Calculations on B3 aluminum phosphide with DFT-PBEsol yield an a-axis length of 5.468 Å, a mass density of 2.355 g/cc and an average distance from each atom to its closest neighbor of 2.368 Å. As measured, it has a = 5.463 Å (zincblende, 300 K) and a density of 2.4 g/cm³ (cubic, 300 K). With DFT-PBEsol, we obtain for ZnAl2O4 spinel (Fd-3m) an a-axis length of 8.098 Å, a mass density of 4.586 g/cc, an average distance from each atom to its closest neighbor of 1.923 Å, a minimum first-shell coordination distance d_min of O of 1.918 Å and a d_max from O to its first coordination shell of 1.949 Å. Experimentally, it has a = 8.085 Å (gahnite, spinel, 299 K, X-ray diffraction) and a density of 4.5 g/cm³. Calculations on ScAu2 (I4/mmm) with DFT-PBEsol yield an a-axis length of 3.510 Å, a unit-cell parameter c of 8.681 Å, a mass density of 13.62 g/cc and an average distance from each atom to its closest neighbor of 2.848 Å. As measured, ScAu2 (I4/mmm) has a = 3.508, c = 8.725 Å (MoSi2 type). Calculations on cadmium chloride (CdCl2) (R-3m) (+2.4% (0001) biaxial strain) with PBE+D3(BJ) yield an a-axis length of 3.940 Å, a unit-cell parameter c of 17.02 Å, a mass density of 3.990 g/cc, an average distance from each atom to its closest neighbor of 2.666 Å, a minimum first-shell coordination distance d_min of Cd of 2.666 Å and a d_max from Cd to its first coordination shell of 2.666 Å. In the lab, unstrained CdCl2 (CdCl2 type, R-3m) shows a = 3.85, c = 17.46 Å. In the lab, unstrained CdCl2 (R-3m) shows a density of 4.05 g/cm³ (298 K). Calculations on ordered Mg0.5Hg0.5S (P-4m2) (-2% (001) biaxial strain) with DFT-PBEsol yield an a-axis length of 4.031 Å, a unit-cell parameter c of 5.829 Å, a mass density of 5.067 g/cc, an average distance from each atom to its closest neighbor of 2.463 Å, a minimum first-shell coordination distance d_min of Hg of 2.538 Å and a d_max from Hg to its first coordination shell of 2.538 Å. With DFT-PBEsol, we obtain for O3-NaCoO2 (R-3m) (at 7.5 GPa) an a-axis length of 2.856 Å, a unit-cell parameter c of 15.05 Å, a mass density of 5.335 g/cc, an average distance from each atom to its closest neighbor of 1.997 Å, a minimum first-shell coordination distance d_min of Co of 1.908 Å and a d_max from Co to its first coordination shell of 1.908 Å. When NaCoO2 (O3 three-layer trigonal, R-3m) at ambient pressure is measured, a = 2.889, c = 15.609 Å (single crystal, hexagonal setting, single-crystal diffraction). With DFT-PBEsol, we obtain for hexagonal La2O2S (P-3m1) (at 4 GPa) an a-axis length of 3.978 Å, a unit-cell parameter c of 6.787 Å, a mass density of 6.104 g/cc, an average distance from each atom to its closest neighbor of 2.499 Å, a minimum first-shell coordination distance d_min of La of 2.381 Å and a d_max from La to its first coordination shell of 2.389 Å. Experimentally, La2O2S (A-type rare earth oxide, P-3m1) has a = 4.051, c = 6.943 Å. Experimentally, La2O2S (P-3m1) at ambient pressure has a density of 5.87 g/cm³ (293 K). With DFT-PBEsol, we obtain for Ruddlesden-Popper strontium orthotitanate (I4/mmm) an a-axis length of 3.879 Å, a unit-cell parameter c of 12.52 Å, a mass density of 5.061 g/cc, an average distance from each atom to its closest neighbor of 2.101 Å, a minimum first-shell coordination distance d_min of O of 1.939 Å and a d_max from O to its first coordination shell of 1.986 Å. As measured, Sr2TiO4 (I4/mmm) has a = 3.886, c = 12.592 Å (tetragonal layered perovskite, reference powder diffraction card, X-ray diffraction) and a density of 4.7 g/cm³. With DFT-PBEsol, we obtain for ordered In0.5Ga0.5N (R-3m) (+3% uniaxial deformation along [0001]) an a-axis length of 3.117 Å, a unit-cell parameter c of 15.89 Å, a mass density of 7.920 g/cc, an average distance from each atom to its closest neighbor of 2.200 Å, a minimum first-shell coordination distance d_min of In of 2.310 Å and a d_max from In to its first coordination shell of 2.310 Å. With DFT-r2SCAN, we obtain for potassium tantalate (KTaO3) (Pm-3m) an a-axis length of 3.996 Å, a mass density of 6.976 g/cc, an average distance from each atom to its closest neighbor of 2.163 Å, a minimum first-shell coordination distance d_min of O of 1.998 Å and a d_max from O to its first coordination shell of 1.998 Å. Measurements on it find a = 3.99 Å (perovskite, cubic perovskite cell) and a density of 7.012 g/cm³ (cubic perovskite). Calculations on D022 hafnium trialuminide (I4/mmm) with DFT-PBEsol yield an a-axis length of 3.913 Å, a unit-cell parameter c of 8.834 Å, a mass density of 6.369 g/cc and an average distance from each atom to its closest neighbor of 2.767 Å. In experiments on it, a = 3.893, c = 8.925 Å (D022). With DFT-PBEsol, we obtain for iridium oxide (IrO2) (P42/mnm) an a-axis length of 4.472 Å, a unit-cell parameter c of 3.154 Å, a mass density of 11.81 g/cc and an average distance from each atom to its closest neighbor of 1.953 Å. In the lab, it shows a = 4.49, c = 3.14 Å (rutile) and a density of 11.7 g/cm³ (tetragonal, 298 K).